When GdAgAl4Ge2 (R-3m) is calculated with SevenNet-l3i5 (machine-learned potential), the volume is 20.4 Å³ per atom.
We ran DFT-PBEsol on Nb2Si3C5 (I-4m2, no. 119) and found that its volume is 11.8 Å³ per atom.
When germanium(II) selenide (P63/mmc, no. 194) (P = 0.5 GPa) is calculated with rMS-RPBEl, the volume is 22.6 Å³ per atom. As measured, GeSe (Pnma) at ambient pressure has a volume of 22.91 Å³/atom (diffraction).
We ran MACE-MPA-0 (machine-learned potential) on Ca2Ir4InGe3 (P-4m2, no. 115) (-1.2% [001] uniaxial strain) and found that its volume is 19.0 Å³ per atom.
We ran HISS on discandium carbide (P-3m1, no. 164) and found that its volume is 18.0 Å³ per atom.
When CoAu2SnIn (P3m1, no. 156) (nonmagnetic calculation) is calculated with rMS-RPBEl, the volume is 18.9 Å³ per atom.
We ran DFT (r2SCAN) on hcp copper and found that its volume is 11.5 Å³ per atom. In the lab, Cu (Fm-3m) shows a volume of 11.81 Å³/atom (diffraction).
When Pt5RuZn4 (P4/mmm, no. 123) is calculated with DFT (r2SCAN), the volume is 14.5 Å³ per atom.
We ran rev-vdW-DF2 on W4Se5S3 (Cm) (+1.5% uniaxial strain along [010]) and found that its volume is 19.8 Å³ per atom.
When BaCaSeTe (P21/m, no. 11) (Pm ordering, 50% unlike pairs) is calculated with DFT-PBEsol, the volume is 33.0 Å³ per atom.
When auric chloride (P21/c, no. 14) (-1% [100] uniaxial strain) is calculated with r2SCAN+D3(BJ), the volume is 25.8 Å³ per atom. Experiment gives unstrained AuCl3 (P21/c) a volume of 26.81 Å³/atom (diffraction).
We ran DFT-PBEsol on Na3NpO4 (Fmmm, no. 69) and found that its volume is 13.1 Å³ per atom. When it is measured, the volume is 13.41 Å³/atom (298 K, diffraction).
When Sc3Al (Pm-3m) is calculated with DFT-PBEsol, the volume is 20.9 Å³ per atom.
When Ni3GeS4 (Fmm2, no. 42) is calculated with DFT (r2SCAN), the volume is 16.6 Å³ per atom.
When W2Mo4AlGa (P-1, no. 2) (Pmmm-ordered) is calculated with DFT-PBEsol, the volume is 15.0 Å³ per atom.
When C2Cl4N3P (Cmcm) (-0.75% biaxial strain in the (010) plane) is calculated with PET-OMat-S+D3(BJ) (machine-learned potential), the volume is 19.3 Å³ per atom.
We ran DFT-PBEsol on InBSb2 (P3m1, no. 156) and found that its volume is 24.0 Å³ per atom.
We ran PET-OMat-S (machine-learned potential) on Mn4Co8Pb3Si (R-3m, no. 166) and found that its volume is 13.4 Å³ per atom.
We ran DFT (r2SCAN) on InAlSe2 (I-42d) (at 1 GPa) and found that its volume is 26.9 Å³ per atom.
We ran DFT-PBEsol on AgIn2PSe2 (I-4m2, no. 119) and found that its volume is 26.7 Å³ per atom.
We ran DFT-PBEsol on K4Ag3AuZr2S8 (C2) (+0.8% uniaxial strain along [001]) and found that its volume is 25.4 Å³ per atom.
When Ti5CoSi2 (P-4m2, no. 115) is calculated with DFT-PBEsol, the volume is 14.0 Å³ per atom.
When stannic sulfide (P-6m2, no. 187) is calculated with rev-vdW-DF2, the volume is 23.4 Å³ per atom.
We ran MACE-MPA-0 (machine-learned potential) on HfTiO4 (I-4m2) and found that its volume is 13.0 Å³ per atom.